| Compound | Symmetry | System | Functional | Result | expt. |
|---|---|---|---|---|---|
| Bi$_{2}$InSbTe$_{6}$ | #8 | nanosheet, 1 layer | PET-OMAD-S+D3(BJ) (machine-learned potential) | energy of formation -0.06 eV/atom | - |
| CuInSe2 | R3m | (11-20) surface, 8.2 Å film | PBE | ionization energy 4.84 eV | CuInSe2 (I-42d): ionisation energy 5.65 eV (single crystal, (011) face, photoelectron spectroscopy) |
| NiRu | #123 | (110)-oriented surface, 7.2 Å film | r2SCAN | surface energy 2.83 J/m2 | - |
| Ti7Nb3Si6 | P-62m | Hf substituting for Ti (15-fold site), 1 in 14 | PBEsol | density of states within about 0.4 eV of the Fermi level 0.774 states/eV per atom | - |